Co₆PtNi [No. 123] / EAM (force field) / elastic constant C44 96.02 GPa / Poisson's ratio (Hill average) 0.352 / longitudinal speed of sound in a polycrystal 4.861 km/s / transverse speed of sound in a polycrystal 2.322 km/s / elastic Debye temperature 344.9 K
cubic zirconium nitride / GGA-PBE / elastic constant C44 122.1 GPa / Poisson's ratio (Hill average) 0.247 / longitudinal speed of sound in a polycrystal 7.938 km/s / transverse speed of sound in a polycrystal 4.602 km/s / elastic Debye temperature 661.8 K; vs lab value: C44 = 138 GPa (295 K, neutron scattering), Poisson's ratio = 0.25, Debye temperature = 515 K (B1, calorimetric, computed per mole of metal atoms, not per mole of all atoms, low-temperature specific heat)
Sr₂HfMnO₆ [No. 123] / PET-OMat-S (machine-learned potential) (remark: not the ground state) / elastic constant C44 84.41 GPa
Al₆AsSb₅ [No. 156] / SevenNet-0 (machine-learned potential) / elastic constant C44 17.07 GPa / Poisson's ratio (Hill average) 0.336 / Vickers hardness (empirical estimate) 2.878 GPa / longitudinal speed of sound in a polycrystal 4.373 km/s / transverse speed of sound in a polycrystal 2.175 km/s / elastic Debye temperature 236.4 K
Cu₂Mn₂AsBi [No. 99] / SevenNet-l3i5 (machine-learned potential) / elastic constant C44 17.98 GPa
magnesium metasilicate (MgSiO₃) [No. 155] / MACE-MPA-0+D3(BJ) (machine-learned potential) / elastic constant C44 126.8 GPa / Poisson's ratio (Hill average) 0.257 / longitudinal speed of sound in a polycrystal 9.994 km/s / transverse speed of sound in a polycrystal 5.714 km/s / elastic Debye temperature 917.7 K; vs lab value: MgSiO3 (Pbca): Debye temperature = 732 K (single crystal, from elastic constants, mean sound speed from measured single-crystal elastic constants); MgSiO3 (orthorhombic): Poisson's ratio = 0.216 (single crystal, 298 K, Hill average from single-crystal elastic constants, Brillouin scattering); MgSiO3 (perovskite, Pnma): longitudinal speed of sound = 11.1 km/s (298 K), transverse speed of sound = 6.53 km/s (298 K)
wurtzite aluminum antimonide, constrained to the GaSb lattice / PET-MAD-S 1.6+D3(BJ) (machine-learned potential) / elastic constant C44 21.65 GPa / Poisson's ratio (Hill average) 0.301 / longitudinal speed of sound in a polycrystal 4.640 km/s / transverse speed of sound in a polycrystal 2.478 km/s / elastic Debye temperature 270.0 K; vs lab value: unstrained AlSb (F-43m): longitudinal speed of sound = 4.91 km/s, transverse speed of sound = 2.84 km/s, Debye temperature = 292 K; unstrained AlSb (zincblende, F-43m): Poisson's ratio = 0.33
V5Mn5Si6 [P31m] / MACE-MPA-0 (machine-learned potential) (remark: not the ground state) / elastic constant C44 89.46 GPa
Hg₂STe [No. 115] / PET-OMat-S (machine-learned potential) / elastic constant C44 17.01 GPa / Poisson's ratio (Hill average) 0.355 / longitudinal speed of sound in a polycrystal 2.832 km/s / transverse speed of sound in a polycrystal 1.341 km/s / elastic Debye temperature 141.9 K
EuPdRuAs₂ [No. 129] / MACE-MPA-0 (machine-learned potential) / elastic constant C44 43.08 GPa
rutile GeO2 [P42/mnm], at 5 GPa / rigid-ion Morse (force field) / elastic constant C44 179.2 GPa; vs lab value: GeO2 (rutile structure, P42/mnm) at ambient pressure: C44 = 161.5 GPa (298 K)
L12 Cu₃Au [No. 221], constrained to the Co₃Au lattice / AM05 / elastic constant C44 117.9 GPa / Poisson's ratio (Hill average) 0.367 / longitudinal speed of sound in a polycrystal 4.826 km/s / transverse speed of sound in a polycrystal 2.210 km/s / elastic Debye temperature 323.5 K; vs lab value: unstrained Cu3Au (Pm-3m): C44 = 66.3 GPa (single crystal), Debye temperature = 285 K (calorimetric, ordered)
Bi₅PSe₃Te₃ [No. 156] / GFN1-xTB (tight binding) / elastic constant C44 24.69 GPa / Poisson's ratio (Hill average) 0.378
CdHgSeTe [No. 156] / PBE+D3(BJ) (remark: doubtful) / elastic constant C44 7.36 GPa / Poisson's ratio (Hill average) 0.416 / longitudinal speed of sound in a polycrystal 2.920 km/s / transverse speed of sound in a polycrystal 1.106 km/s / elastic Debye temperature 117.4 K
Sr2CdGaBi4 [I-4m2] / PET-OMAD-S (machine-learned potential) / elastic constant C44 17.15 GPa
Li₂Ag [No. 191] / PET-MAD-S 1.6 (machine-learned potential) / elastic constant C44 9.91 GPa / Poisson's ratio (Hill average) 0.302 / longitudinal speed of sound in a polycrystal 3.514 km/s / transverse speed of sound in a polycrystal 1.870 km/s / elastic Debye temperature 247.3 K